When orthorhombic CaSnO$_{3}$ (space group No. 62) is calculated with RPBE, the formation energy is -2.04 eV per atom.
In experiments on Fe4Al13 (C2/m), a = 15.495, b = 8.084, c = 12.491 Å (monoclinic, powder XRD, on the paper's own axes). When θ-Fe$_{4}$Al$_{13}$ (space group No. 12) is calculated with revPBE+D3, the unit-cell parameter a is 15.215 Å, the b-axis lattice constant is 7.884 Å, the cell parameter along the c axis is 12.218 Å and the crystallographic angle β is 107.69 degrees.
When tetragonal K$_{3}$NaSn$_{3}$Se$_{8}$ (space group No. 125) is calculated with r2SCANh, the V/N is 31.1 A^3/atom.
Measurements on Ba3V2O8 (R-3m) find a volume of 15.70 Å³/atom (diffraction). When Ba3V2O8 (space group R-3m) is calculated with PBE0, the V/N is 15.9 A^3/atom.
Measurements on Se (P3221) find a volume of 27.10 Å³/atom (diffraction). When t-Se is calculated with r2SCAN+D4, the V/N is 27.5 A^3/atom.
We ran DFT (PBEsol) on NZP-type RbTi$_{2}$(PO$_{4}$)$_{3}$ and found that its C$_{33}$ is 225 GPa, its C$_{44}$ is 81.1 GPa and its C$_{66}$ is 49.7 GPa.
Experiment gives YAlO3 (P63/mmc) a volume of 12.34 Å³/atom (diffraction). When YAP (YAlO$_{3}$) is calculated with vdW-DF-cx, the V/N is 10.2 A^3/atom.
When ZnAl2O4 (Fd-3m) is measured, a = 8.08 Å (spinel). We ran rVV10 on ZnAl2O4 spinel (space group Fd-3m) and found that its unit-cell parameter a is 8.196 Å.
We ran optB86b-vdW on monoclinic Tl$_{2}$TeI$_{6}$ (space group No. 14) and found that its formation energy is -0.38 eV per atom.
In experiments on RuSb2 (Pnnm), the band gap is 0.29 eV (marcasite, single crystal, electrical resistivity). When marcasite-type RuSb$_{2}$ is calculated with PBE0, the calculated bandgap is 1.12 eV.
We ran vdW-DF-cx on KZn₄(BO₃)₃ (space group No. 13) and found that its formation energy is -2.00 eV per atom.
When monoclinic CsSbSe$_{2}$ (space group No. 14) is calculated with r2SCAN meta-GGA, the formation energy is -0.84 eV per atom.
When CsCl (Pm-3m) is measured, the bulk modulus is 18.01 GPa. When α-CsCl is calculated with MS2, the bulk modulus B$_{0}$ is 17 GPa.
Experiment gives FeAl2O4 (Fd-3m) a = 8.15 Å (hercynite, spinel, 298 K, X-ray diffraction). When FeAl$_{2}$O$_{4}$ spinel is calculated with rVV10, the unit-cell parameter a is 8.232 Å.
As measured, EuF2 (Fm-3m) has a = 5.836 Å (fluorite). When cubic EuF$_{2}$ is calculated with HSEsol, the unit-cell parameter a is 5.776 Å.
Experimentally, InP (F-43m) has a volume of 25.27 Å³/atom (diffraction). We ran vdW-DF3-opt2 on InP and found that its V/N is 25.9 A^3/atom.
Experimentally, Ag2In2GeSe6 (Cc) has a volume of 25.76 Å³/atom (diffraction). We ran DFT (PBEsol) on monoclinic Ag$_{2}$In$_{2}$GeSe$_{6}$ (space group No. 9) and found that its V/N is 25.6 A^3/atom.
In experiments on Na2WO4 (Fd-3m), the formation enthalpy is -1545 kJ/mol (reaction calorimetry). We ran vdW-DF2 on Na2WO4 (space group Fd-3m) and found that its formation energy is -2.52 eV per atom.
We ran vdW-DF3-opt2 on orthorhombic LuNiSi$_{3}$ (space group No. 65) and found that its V/N is 15.8 A^3/atom.
Experiment gives FeWO4 (P2/c) a formation enthalpy of -1155 kJ/mol (298 K). When ferberite (FeWO$_{4}$) (space group No. 13) is calculated with revPBE, the formation energy is -1.63 eV per atom.
In experiments on K3SmGa3B12S12I (P6322), the optical gap is 2.35 eV (diffuse reflectance). We ran HISS on hexagonal K$_{3}$SmGa$_{3}$B$_{12}$S$_{12}$I (space group No. 182) (using the r²SCAN-relaxed structure) (remark: 4f levels left out) and found that its calculated minimum vertical gap between the valence and conduction bands is 3.89 eV.
Experiment gives FePt3 (disordered, Fm-3m) a saturation moment per atom of 1 μB (disordered by plastic deformation, 24.9 at.% Fe). When L12 FePt$_{3}$ (space group No. 221) is calculated with r2SCAN0, the net magnetization is 1.36 Bohr magnetons per atom.
When tetragonal Tl$_{2}$TeBr$_{6}$ (space group No. 128) is calculated with rev-vdW-DF2, the formation energy is -0.62 eV per atom.
Measurements on AlAs (F-43m) find a zone-centre TO phonon of 364 cm⁻¹ (300 K). When zinc-blende AlAs (space group F-43m) is calculated with RPBE, the Γ-point TO mode frequency is 340 cm⁻¹.